First-principles data

crystal, space group, system, method, paramagnet's gap by DMFT on the frontier bands [eV], paramagnet's lasting local moment along one axis by DMFT on the frontier bands [μB], experiment
yttrium vanadium oxide YVO3, "Pnma, no. 62", "bands: r2scan, kelvin: 600", "r2SCAN+DMFT on the frontier bands at 600 K, paramagnetic", 1.7, 2, "YVO3 (perovskite, Pnma): band gap = 1.7 eV (single crystal, RIXS at O K edge)"